Simulation summary

Formula  Symmetry  System  Functional  Result  measured
Ti  P6/mmm  -  DFT (PBEsol)  a 4.515 Å; unit-cell parameter c 2.799 Å; mass density 4.825 g/cc; mean nearest-neighbor separation 2.671 Å; minimum interatomic distance 2.607 Å  a = 4.613, c = 2.825 Å (5.7 K, X-ray diffraction); Ti (α, hexagonal close-packed, P63/mmc): density = 4.51 g/cm³ (298 K)
(010) BiSeI surface  Pnma  8.4 Å film  DFT (PBE)  surface formation energy 0.18 J/m²  -
PtCoO2  R-3m  (11-20) surface, 4.2 Å film  DFT (PBEsol)  mean nearest-neighbor separation 1.865 Å; slab thickness d between the centres of the outermost atoms 2.779 Å; minimum interatomic distance 1.827 Å  -
In2GaSeS3  P3m1  Cd substituting for In (6-fold site), 1 in 8  DFT-LDA  ΔE_sub -0.61 eV  -